{"compound": "SnNa4Sb3", "space_group": "Pmm2", "method": "r²SCAN+rVV10", "volume [Å³/atom]": 26}
{"compound": "BiCsF4", "space_group": "Cmc21", "method": "rev-vdW-DF2", "volume [Å³/atom]": 23}
{"compound": "TiGeTe4", "space_group": "Cmc21", "method": "r²SCAN+rVV10", "volume [Å³/atom]": 28}
{"compound": "Sn2BiTe2", "space_group": "I4/mmm", "method": "r²SCAN", "volume [Å³/atom]": 33}
{"compound": "Zr2CN", "space_group": "R-3m", "method": "r²SCAN", "volume [Å³/atom]": 13}
{"compound": "ThIrGa", "space_group": "P-62m", "method": "r²SCAN", "volume [Å³/atom]": 21}
{"compound": "Sn2SI2", "space_group": "R-3m", "method": "rev-vdW-DF2", "volume [Å³/atom]": 34, "experimental value": "Sn2SI2 (Pnma): volume 32.63 Å³/atom (diffraction)"}
{"compound": "Bi2ClF", "space_group": "C2/m", "method": "optB86b-vdW", "volume [Å³/atom]": 26}
{"compound": "La4Pt2Au", "space_group": "Fdd2", "method": "r²SCAN", "volume [Å³/atom]": 28}
{"compound": "NiLaBH", "space_group": "P4/nmm", "method": "r²SCAN+rVV10", "volume [Å³/atom]": 14}
{"compound": "Au2K6SiO4", "space_group": "F-43m", "method": "r²SCAN+rVV10", "volume [Å³/atom]": 25}
{"compound": "Cd2Na", "space_group": "P6/mmm", "method": "r²SCAN", "volume [Å³/atom]": 24}
{"compound": "calcium zirconium borate", "space_group": "R-3", "method": "r²SCAN+rVV10", "volume [Å³/atom]": 11}
{"compound": "bismuth oxysulfide", "space_group": "Pnnm", "method": "r²SCAN", "volume [Å³/atom]": 18}
{"compound": "GaCsH4", "space_group": "P42/nmc", "method": "r²SCAN", "volume [Å³/atom]": 20}
{"compound": "ThAsS", "space_group": "P4/nmm", "method": "r²SCAN", "volume [Å³/atom]": 23}
{"compound": "Pt2PdTa", "space_group": "I4/mmm", "method": "r²SCAN", "volume [Å³/atom]": 15}
{"compound": "Li2IBr", "space_group": "P4mm", "method": "r²SCAN+D4", "volume [Å³/atom]": 27}
{"compound": "ZnPtSi", "space_group": "Pnma", "method": "r²SCAN", "volume [Å³/atom]": 15}
{"compound": "gallium selenide", "space_group": "P2/m", "method": "r²SCAN+rVV10", "volume [Å³/atom]": 26, "experimental value": "GaSe (P63/mmc): volume 24.24 Å³/atom (diffraction)"}
{"compound": "WMoSeS3", "space_group": "P3m1", "method": "r²SCAN+D4", "volume [Å³/atom]": 20}
{"compound": "Ti2Na4Se3S3", "space_group": "P1", "method": "r²SCAN+rVV10", "volume [Å³/atom]": 22}
{"compound": "SrPt2Zn3", "space_group": "P6/mmm", "method": "r²SCAN", "volume [Å³/atom]": 18}
{"compound": "NaScCr2O8", "space_group": "C2/m", "method": "r²SCAN", "volume [Å³/atom]": 14}